{"compound": "Ga4S4TeSe", "space_group": "#44", "method": "DFT-HSE06", "volume per atom [Å^3/atom]": 26}
{"compound": "Fe2Co3Pd2", "space_group": "#12", "method": "PET-OMat-S (machine-learned potential)", "volume per atom [Å^3/atom]": 13}
{"compound": "Ag2CuAsSe4", "space_group": "#5", "method": "PET-OMat-S+D3(BJ) (machine-learned potential)", "volume per atom [Å^3/atom]": 24}
{"compound": "CsBeBr3", "space_group": "Cmc21", "method": "MACE-MPA-0 (machine-learned potential)", "volume per atom [Å^3/atom]": 38}
{"compound": "Mg3Y3Cu2Ga", "space_group": "#189", "method": "DFT-r2SCAN", "volume per atom [Å^3/atom]": 22}
{"compound": "BaSr3Au4Sn2", "space_group": "#5", "method": "DFT-PBEsol", "volume per atom [Å^3/atom]": 27}
{"compound": "CaZn3Al", "space_group": "#107", "method": "DFT-PBEsol", "volume per atom [Å^3/atom]": 19}
{"compound": "ScNbSi", "space_group": "#129", "method": "PET-MAD-S 1.6 (machine-learned potential)", "volume per atom [Å^3/atom]": 18}
{"compound": "MnPdNi", "space_group": "#187", "method": "DFT-r2SCAN", "volume per atom [Å^3/atom]": 13}
{"compound": "TiWN2", "space_group": "P3m1", "method": "DFT-r2SCAN", "volume per atom [Å^3/atom]": 12}
{"compound": "GdSi", "space_group": "#62", "method": "SevenNet-l3i5 (machine-learned potential)", "volume per atom [Å^3/atom]": 22, "measured": "volume = 22.12 Å³/atom (diffraction)"}
{"compound": "Sr8RhAu2", "space_group": "C2/m", "method": "r2SCAN+SOC", "volume per atom [Å^3/atom]": 41}
{"compound": "Zn8N4H3F", "space_group": "#21", "method": "MS1", "volume per atom [Å^3/atom]": 11}
{"compound": "TaPtS2Se2", "space_group": "#8", "method": "r2SCAN+D3(BJ)", "volume per atom [Å^3/atom]": 21}
{"compound": "TaTi6Nb5Al12", "space_group": "#107", "method": "DFT-r2SCAN", "volume per atom [Å^3/atom]": 16}
{"compound": "InBiO2", "space_group": "#166", "method": "SevenNet-0 (machine-learned potential)", "volume per atom [Å^3/atom]": 17}
{"compound": "Ga2Al8P4SbAs5", "space_group": "#5", "method": "MACE-MPA-0 (machine-learned potential)", "volume per atom [Å^3/atom]": 23}
{"compound": "Mg3Sc4Al", "space_group": "#123", "method": "DFT-r2SCAN", "volume per atom [Å^3/atom]": 22}
{"compound": "KNa2CrO4", "space_group": "I-42m", "method": "PET-OMat-S (machine-learned potential)", "volume per atom [Å^3/atom]": 16}
{"compound": "B4P3As", "space_group": "#156", "method": "DFT-PBEsol", "volume per atom [Å^3/atom]": 12}
{"compound": "KRbCd2Ir2Cl12", "space_group": "C2", "method": "DFT-HSE06", "volume per atom [Å^3/atom]": 30}
{"compound": "cubic Laves phase NbCr2", "method": "PET-OMat-S (machine-learned potential)", "volume per atom [Å^3/atom]": 14, "measured": "volume = 14.13 Å³/atom (diffraction)"}
{"compound": "Ba2OsH6", "space_group": "#225", "method": "MACE-MPA-0 (machine-learned potential)", "volume per atom [Å^3/atom]": 15}
{"compound": "Sc6GaZn", "space_group": "#38", "method": "DFT-PBEsol", "volume per atom [Å^3/atom]": 20}
{"compound": "Pt3AuSb8", "space_group": "#148", "method": "PET-OMat-S (machine-learned potential)", "volume per atom [Å^3/atom]": 24}
{"compound": "Ag3Al2GaS6", "space_group": "#157", "method": "DFT-HSE06", "volume per atom [Å^3/atom]": 19}
{"compound": "KRbSn2S3", "space_group": "#166", "method": "MACE-MPA-0 (machine-learned potential)", "volume per atom [Å^3/atom]": 37}
{"compound": "La4PdSeS2", "space_group": "#10", "method": "MACE-MPA-0 (machine-learned potential)", "volume per atom [Å^3/atom]": 27}
{"compound": "Pb4CdTe5", "space_group": "#71", "method": "MACE-MPA-0 (machine-learned potential)", "volume per atom [Å^3/atom]": 34}
{"compound": "Rb2KAg3C6", "space_group": "#12", "method": "DFT-PBEsol", "volume per atom [Å^3/atom]": 25}
{"compound": "BaSr2Lu4O9", "space_group": "#146", "method": "DFT-r2SCAN", "volume per atom [Å^3/atom]": 16}
{"compound": "Ca4ZnO5", "space_group": "I4", "method": "rigid-ion Morse (force field)", "volume per atom [Å^3/atom]": 13}